Within GGA-PBEsol, trigermanium tetranitride (I-43d, #220) (ε$_{biax}$ = -1.5% in the (111) plane) is found to have an E$_{strain}$ of 7.155 meV atom⁻¹ and an average in-plane stress (tensile positive) of -6.877 GPa.
Within SevenNet-l3i5 (machine-learned potential), Cd1 S1 Te5 Zn5 (P3m1, #156) is found to have a lowest q = 0 optical phonon frequency ν$_{opt}$ (minus sign if imaginary) of 22.77 cm^-1.
Within PET-MAD-S 1.6+D3(BJ) (machine-learned potential), InSbSeTe2 (Cm) is found to have a K$_0$ of 28 GPa.
Within PET-OMat-S (machine-learned potential), hcp metallic silver (P6$_3$/mmc, #194) (ε$_{biax}$ = -0.75% in the (0001) plane) is found to have an E$_{strain}$ of 0.747 meV atom⁻¹ and an average in-plane stress (tensile positive) of -0.829 GPa.
Within LDA, Ge2SbAsTe5 (P3m1) is found to have a formation energy from the elements of -0.08 eV per atom.
Cr3MnSe4 (P2/m) (+3.6% uniaxial strain along [100]) was studied in RPBE, where its density of states within about 0.2 eV of the Fermi energy equals 0.710 states/eV per atom, its spin polarization near the Fermi level equals -17.19 % and its maximum atom-resolved spin moment equals 3.767 Bohr magnetons.
Within GGA-PBEsol, N4 O4 Ta3 V1 (Cm, #8) (ε_[010] = -1.5%, uniaxial) is found to have a calculated E$_g$ (direct) of 1.422 eV.
Within r2SCAN+D3(BJ)-ATM, wurtzite zinc monoxide (P6$_3$mc, #186) (ε_[1-100] = +1%, uniaxial) is found to have a calculated E$_g$ (direct) of 1.234 eV. Experimentally, unstrained ZnO (wurtzite, P63mc) has a band gap of 3.2 eV.
Within GGA-PBEsol, the yttrium aluminum nitride Y$_3$Al$_4$N$_7$ (C2/m, #12) is found to have a calculated E$_{gap}$ of 1.12 eV.
the zirconium molybdenum silicide ZrMoSi (P-62m, #189) was studied in TPSS, where its calculated E$_{gap}$ equals 0.00 eV.
Within RPBE, L21 TiRu$_2$Al is found to have a c$_{44}$ of 93.27 GPa, a ν (Hill average) of 0.297, an aggregate compressional wave velocity V$_P$ of 6.313 km/s, an aggregate shear-wave velocity V$_S$ of 3.391 km/s and a Debye temperature Θ$_D$ from the average sound velocity of 463.5 K.
Within PET-MAD-S 1.6+D3(BJ) (machine-learned potential), As1 Ga1 In1 N1 (P3m1, #156) (ε$_{biax}$ = +2% in the (0001) plane) is found to have a volume of 19.1 Å³ per atom.
Within WC, cubic diamond (carbon) is found to have a calculated E$_g$ (direct) of 5.604 eV. When it is measured, the smallest direct gap is 7.12 eV (diamond, natural diamond, onset of direct absorption, optical absorption).
Within GGA-PBE, Fe3 Pt1 S2 Si1 (R-3m, #166) (at the lattice parameters of PtCo$_3$SiS$_2$) is found to have a net spin moment of 0.77 μB/atom.
Within GGA-PBEsol, the platinum nickel silicide PtNiSi$_2$ (Pmc2$_1$, #26) (ε_[010] = +3.6%, uniaxial) is found to have a volume of 13.5 Å³ per atom.
Within GGA-PBE, a 2D slab of platinum disulphide (under an in-plane biaxial strain of +1.2%) is found to have a lowest q = 0 optical phonon frequency ν$_{opt}$ (minus sign if imaginary) of 284.9 cm^-1.
Within LDA, ordered Sn$_{0.5}$Ge$_{0.5}$ (R-3m, #166) is found to have a volume of 27.9 Å³ per atom.
Within PBE+D3(BJ), Ti2N2IBr (Pmm2) is found to have a volume of 19.2 Å³ per atom.
Within GGA-PBE, CuInSn intermetallic (I4mm, #107) is found to have a formation energy from the elements of 0.10 eV per atom.
Within GGA-PBEsol, the tantalum titanium silicide Ta$_2$Ti$_3$Si (P6$_3$/mmc, #194) (at the lattice parameters of Ta$_2$V$_3$Si) is found to have a density of states within about 0.4 eV of the Fermi energy of 1.089 states/eV per atom.
PtCu$_3$ intermetallic (C2/m, #12) (+4.5% [100]/[010] shear strain) was studied in GGA-PBEsol, where its mean nearest-neighbour distance equals 2.504 Å, its shortest Pt nearest-neighbour distance equals 2.556 Å and its longest Pt bond length in the first coordination shell equals 2.720 Å.
ScAuGe (P63mc) (+3% biaxial strain in the (11-20) plane) was studied in r²SCAN, where its E$_{strain}$ equals 14.67 meV atom⁻¹ and its average in-plane stress (tensile positive) equals 4.040 GPa.
L21 TbAu₂In was studied in GGA-PBE, where its volume equals 21.8 Å³ per atom. As measured, TbAu2In (Fm-3m) has a volume of 20.65 Å³/atom (diffraction).
the lead mercury tin selenide Pb$_4$HgSnSe$_6$ (P-3m1, #164) was studied in LDA, where its conduction-band effective mass equals 0.13 mₑ.
Within PET-MAD-S 1.6 (machine-learned potential), CuAl (P4/mmm) (remark: doubtful: it relaxed to a cell whose proportions differ from the given one's by over 8%) is found to have a volume of 12.9 Å³ per atom. When CuAl (C2/m) is measured, the volume is 14.03 Å³/atom (diffraction).
Mo1 S1 Se1 (P-6m2, #187) (P = 1 GPa) was studied in optB88-vdW, where its volume equals 19.3 Å³ per atom.
Within GGA-PBEsol, 21R-SiC (R3m) (+6.75% shear strain between [0001] and [1-100]) is found to have a harmonic mean of the directional hole effective masses of 0.569 mₑ, an E$_{strain}$ of 23.60 meV atom⁻¹ and a τ of 10.78 GPa. In the lab, SiC (6H, P63mc) shows a hole mass of 1 m_e (p-type, Hall measurements).
Ca3 P1 Sb1 (Pmm2, #25) (ε$_{biax}$ = -1.5% in the (010) plane) was studied in r2SCAN+D3(BJ), where its E$_{strain}$ equals 2.981 meV atom⁻¹ and its average in-plane stress (tensile positive) equals -0.837 GPa.
As2 Cl2 Sc1 V1 (Pm, #6) was studied in r2SCAN+rVV10 (remark: doubtful: it includes the strain energy of another functional's geometry), where its formation energy from the elements equals -1.05 eV per atom.
Within PET-OMAD-S (machine-learned potential), ordered In$_{0.75}$Al$_{0.25}$P$_{0.75}$Sb$_{0.25}$ (Pmm2, #25) is found to have a volume of 26.1 Å³ per atom.
Within PET-OMat-S (machine-learned potential), Co4HfZrSi4 (C2/m) is found to have a volume of 13.5 Å³ per atom.
Within PBE+D3(BJ), Mo1 Re1 S2 Te2 (P-6m2, #187) is found to have a density of states within about 0.2 eV of the Fermi energy of 0.349 states/eV per atom.